Compound; Symmetry; Case; measured; Method; Remark; Result
Ag4Cu8WP3S16; Cm, monoclinic; -; -; HSE06; -; calculated band gap 0.8 eV
Ag3NSeO3; R3c, rhombohedral; -; -; HSE06; -; "complexity factor of the electrons in HSE06 1; electron mass in HSE06, in the lightest direction 0.44 mₑ; electron mass in HSE06, in the heaviest direction 0.51 mₑ; assured complexity factor of the electrons in HSE06 1; assured density-of-states mass of the electrons in HSE06 0.45 mₑ; least vertical distance from the electrons' band to the next, near its edge, in HSE06, up to 5 eV 3.01 eV"
GdSbBr6; C2, monoclinic; (001)-oriented surface; -; r²SCAN+rVV10; -; surface energy 0.1 J/m2
Gd15Bi16ScO48; R3, rhombohedral; -; -; r²SCAN; -; bulk modulus 77 GPa
Pd5Si; C2/m; interstitial Al; -; r²SCAN; for that concentration alone, with the framework broken; binding energy of one added Al atom 1.14 eV
Bi4As2Se3; P-3m1, trigonal; (0001)-oriented surface; -; band alignment in G0W0 (on r²SCAN's bands); -; "ionisation energy by G0W0 at the most stable face 6.01 eV; electron affinity by G0W0 5.42 eV"
GaAl2P3; Cc, monoclinic; -; -; DD-r²SCANH with spin-orbit coupling; -; excess of the least direct gap over the band gap by DD-r2SCANH 0.37 eV
α-BaZn2As2; Pnma, orthorhombic; -; -; r²SCAN; -; "shear modulus 35 GPa; Young's modulus 87 GPa"
scheelite samarium vanadate; -; (001)-oriented surface; -; RPBE; -; adsorption energy of H by RPBE 0.52 eV
Ga2V3O8; P6_3mc, hexagonal; -; -; HSE06; -; calculated least direct gap 1.78 eV
SnGe3Te4; R3m, rhombohedral; -; -; r²SCAN+rVV10; -; "density 6.10 g/cm³; energy above competing phases 38 meV/atom; cohesive energy 3.29 eV/atom"
Ca2Pt3O8; R-3m, rhombohedral; -; volume 13.13 Å³/atom (diffraction); r²SCAN; -; volume 13 Å³/atom
Nb2Fe3Co; P6_3/mmc, hexagonal; -; -; PBEsol; the magnetic order is undecided; net magnetic moment 0.0 μB/atom
Zn8Ge8MoTe7O48; P312; -; -; r²SCANh; -; volume 11 Å³/atom
Sr9In3O2; P-3m1, trigonal; -; -; r²SCAN; -; "density 4.37 g/cm³; energy above competing phases 30 meV/atom; cohesive energy 3.19 eV/atom; states at Fermi level 0.63 per eV per atom"
MgZr8; Cmcm; (100) surface; -; PBEsol; -; surface energy 1.7 J/m2
BiTaO4; Pnna; Mn on Bi's site; -; r²SCAN, against HSE06's band edges; -; "defect's donor level, below the conduction-band bottom 3.23 eV; defect's acceptor level, above the valence-band top 2.24 eV; defect's deepest level, from the nearer band edge 2.22 eV"
Sc4In2N; I4/mmm, tetragonal; -; -; r²SCAN+rVV10; -; net magnetic moment 0.0 μB/atom
AgPtO2; P2/m, monoclinic; -; -; r²SCAN; -; net magnetic moment 0.0 μB/atom
La3Pd3Al; Cmcm, orthorhombic; -; -; r²SCAN; -; volume 24 Å³/atom
Sr2LuIrO6; P2_1/c, monoclinic; -; -; r²SCAN; -; volume 13 Å³/atom
AuBe5-type ZrNi5; F-43m, cubic; -; -; r²SCAN; -; bulk modulus 197 GPa
Sr2Ga; C2/m, monoclinic; -; -; r²SCAN+rVV10; -; net magnetic moment 0.0 μB/atom
Ca8In15SbO32; Cm, monoclinic; no spin; -; r²SCANh; -; density 5.58 g/cm³
Ta24W7Fe; Fmmm; -; -; r²SCAN; -; "shear modulus 74 GPa; Young's modulus 200 GPa"
Cu2ZnSiTe2Se2; C2, monoclinic; -; -; HSE06 with spin-orbit coupling where it matters, at 300 K; -; density-of-states mass of the holes in HSE06 0.51 mₑ
AuHgZn2As2Br2; Pmma, orthorhombic; -; -; HSE06; -; calculated band gap 0.0 eV
lisitsynite (KSi2BO6); -; -; -; r²SCAN; -; bulk modulus 62 GPa
CaMg2Bi2; P-3m1, trigonal; -; -; r²SCAN+rVV10; -; net magnetic moment 0.0 μB/atom
CeSiO4; I41/amd; element: O, hole: whole; -; r²SCAN, with a whole hole; -; "first inflection of the O K edge with a whole hole 529.4 eV; first peak of the O K edge with a whole hole 529.8 eV; cross-section at the first peak of the O K edge with a whole hole 0.323 Mb; tallest peak of the O K edge with a whole hole 535.7 eV"
V2CP MAX phase; -; (10-11)-oriented surface; -; r²SCAN; -; surface energy 2.1 J/m2
lithium calcium germanate (Li2CaGeO4); I-42m, tetragonal; -; -; r²SCAN+rVV10; -; bulk modulus 98 GPa